Computed values

Compound; Symmetry; Case; Method; Result; expt.
IrPtSi4; Fddd; -; DFT-r2SCAN; "lattice constant a 8.087 Å; lattice constant b 8.090 Å; lattice constant c 11.42 Å"; -
CoNiCu2; P-6m2; Au substituting for Ni, 1 in 9; DFT-PBEsol; "lattice constant a 2.477 Å; lattice constant c 8.315 Å; mean distance from the doped site to its 12 nearest neighbours 2.556 Å; change in volume per atom 1.893 %"; -
CoAg₂Cu₂; I4/mmm; -; DFT-r2SCAN; "lattice constant a 2.771 Å; lattice constant c 18.03 Å; density 9.634 g/cm³; mean distance to the nearest neighbour 2.578 Å; shortest distance between two atoms 2.487 Å"; -
RbScFeCl₆; P312; -; DFT-r2SCAN; "lattice constant a 6.462 Å; lattice constant c 7.353 Å"; -
TiNbI₆; C2/m; -; r2SCAN+D3(BJ); "lattice constant a 7.187 Å; lattice constant b 12.45 Å; lattice constant c 6.333 Å; density 5.288 g/cm³; mean distance to the nearest neighbour 2.817 Å; mean distance from Ti to its 8 nearest neighbours 2.905 Å"; -
TiRh₃; P6₃/mmc; rhodium-site ruthenium, 1-in-18 replacement; DFT-r2SCAN; "lattice constant a 5.459 Å; lattice constant c 4.331 Å; mean distance from the doped site to its 12 nearest neighbours 2.695 Å; change in volume per atom -0.022 %"; -
ZrTiFe2Ir2Ga2; P-4m2; -; DFT-HSE06; "lattice constant a 4.285 Å; lattice constant c 6.088 Å; density 11.51 g/cm³; mean distance to the nearest neighbour 2.609 Å; mean distance from Zr to its 8 nearest neighbours 2.668 Å"; -
La2ZnVO6; R-3; -; DFT-r2SCAN; "lattice constant a 5.607 Å; lattice constant c 13.26 Å"; -
Ba₁₉LaAu₈Bi₄; C2/m; -; DFT-r2SCAN; "lattice constant a 12.82 Å; lattice constant b 15.34 Å; lattice constant c 12.77 Å"; -
TaMo15; Pm-3m; Pb substituting for Mo (site 2 of 4), 1 in 30; DFT-r2SCAN; "lattice constant a 6.345 Å; mean distance from the doped site to its 8 nearest neighbours 2.838 Å; change in volume per atom 1.293 %"; -
Nb4SiBi2; -; (100) film, about 10 Å thick (on the ordered crystal's own axes); DFT-PBEsol; "lattice constant a 4.919 Å; lattice constant b 10.52 Å; mean distance to the nearest neighbour 2.643 Å; height between the outermost atoms 9.165 Å"; -
Rb₄CdCl₆; R-3c; -; DFT-HSE06; "lattice constant a 12.62 Å; lattice constant c 15.71 Å"; a = 12.442, c = 15.564 Å (diffraction)
Sc₃In₂Al; P4/mmm; -; DFT-r2SCAN; "lattice constant a 3.182 Å; lattice constant c 12.62 Å"; -
U3Si; I4/mcm; Ge substituting for Si, 12.5% Ge; DFT-r2SCAN; "lattice constant a 5.963 Å; lattice constant c 8.546 Å; mean distance from the doped site to its 12 nearest neighbours 3.023 Å; change in volume per atom 0.384 %"; -
TiV₃In₂C₂; P3m1; -; DFT-r2SCAN; "lattice constant a 3.026 Å; lattice constant c 13.74 Å"; -
Ba₂MgSn₆; P-3m1; -; DFT-r2SCAN; "lattice constant a 7.040 Å; lattice constant c 6.371 Å; density 6.141 g/cm³; mean distance to the nearest neighbour 3.176 Å; shortest distance between two atoms 3.028 Å"; -
Au₄InGa₂; R-3m; -; DFT-r2SCAN; "lattice constant a 4.234 Å; lattice constant c 27.61 Å; density 12.11 g/cm³; mean distance to the nearest neighbour 2.679 Å; shortest distance between two atoms 2.555 Å"; -
HfTeSe₄; -; selenium-site sulfur (next to 2 Hf and 1 Te) in a sheet, 1-in-24 replacement; DFT-r2SCAN; "lattice constant a 3.847 Å; lattice constant b 6.814 Å; height between the outermost atoms 3.199 Å; mean distance from the doped site to its 3 nearest neighbours 2.605 Å; change in area per atom -0.274 %"; -
Co₂Pt₃; I4/mmm; -; DFT-PBEsol; "lattice constant a 2.686 Å; lattice constant c 18.56 Å; density 17.44 g/cm³; mean distance to the nearest neighbour 2.597 Å; shortest distance between two atoms 2.587 Å"; -
Ta₃RuSe₈; Cm; selenium-site arsenic (site 2 of 4), 1-in-16 replacement; r2SCAN+rVV10; "lattice constant a 6.816 Å; lattice constant b 25.27 Å; lattice constant c 3.455 Å; mean distance from the doped site to its 3 nearest neighbours 2.571 Å; change in volume per atom -0.627 %"; -
Co5Cu2; P3m1; Ni substituting for Co (site 5 of 10), 3.33% Ni; DFT-PBEsol; "lattice constant a 2.464 Å; lattice constant c 28.35 Å; mean distance from the doped site to its 12 nearest neighbours 2.454 Å; change in volume per atom 0.023 %"; -
Ti₄N₃; Cmmm; -; DFT-r2SCAN; "lattice constant a 5.956 Å; lattice constant b 8.406 Å; lattice constant c 2.999 Å"; -
Pt3S2Se4; -; Cl substituting for Se (site 1 of 2) in a sheet, 1 in 12; DFT-r2SCAN; "lattice constant a 3.626 Å; lattice constant b 18.99 Å; height between the outermost atoms 3.158 Å; mean distance from the doped site to its 3 nearest neighbours 2.653 Å; change in area per atom -0.181 %"; -
CoAuIn; Imma; -; DFT-r2SCAN; "lattice constant a 5.480 Å; lattice constant b 6.814 Å; lattice constant c 6.106 Å; density 10.80 g/cm³; mean distance to the nearest neighbour 2.666 Å; mean distance from Co to its 10 nearest neighbours 2.681 Å"; -
Ca₃RhZn₃; P-1; calcium-site zirconium (8-fold site), 1-in-12 replacement; DFT-PBEsol; "lattice constant a 3.975 Å; lattice constant b 5.740 Å; lattice constant c 14.70 Å; mean distance from the doped site to its 8 nearest neighbours 2.916 Å; change in volume per atom -2.434 %"; -
Ni2AgCuIn2; P3m1; -; DFT-r2SCAN; "lattice constant a 4.363 Å; lattice constant c 5.500 Å; density 9.495 g/cm³; mean distance to the nearest neighbour 2.617 Å; shortest distance between two atoms 2.554 Å"; -
La₃Cu₃Al; P2₁/m; -; DFT-r2SCAN; "lattice constant a 4.349 Å; lattice constant b 13.89 Å; lattice constant c 5.773 Å"; -
La₂Cu₂Ga; C2/m; -; DFT-r2SCAN; "lattice constant a 7.014 Å; lattice constant b 9.184 Å; lattice constant c 4.338 Å"; -
K3ZnF6; I4/m; Ba substituting for K (8-fold site), 1 in 9; DFT-r2SCAN; "lattice constant a 6.045 Å; lattice constant c 8.948 Å; mean distance from the doped site to its 8 nearest neighbours 2.813 Å; change in volume per atom 1.029 %"; -
Ba₂Pt₃PdGa₄; C222; gallium-site lead (site 2 of 3), 1-in-12 replacement; DFT-PBEsol; "lattice constant a 6.365 Å; lattice constant b 6.401 Å; lattice constant c 10.23 Å; mean distance from the doped site to its 4 nearest neighbours 2.759 Å; change in volume per atom 1.871 %"; -
6H-ZnS; -; zinc-site germanium (site 2 of 3), 1-in-18 replacement; DFT-HSE06; "lattice constant a 3.856 Å; lattice constant c 18.97 Å; mean distance from the doped site to its 4 nearest neighbours 2.581 Å; change in volume per atom 1.957 %"; -
In₃Al₂NP₄; Cm; -; DFT-HSE06; "lattice constant a 12.97 Å; lattice constant b 3.921 Å; lattice constant c 9.483 Å; density 4.235 g/cm³; mean distance to the nearest neighbour 2.255 Å; β of the conventional cell 119.3 °"; -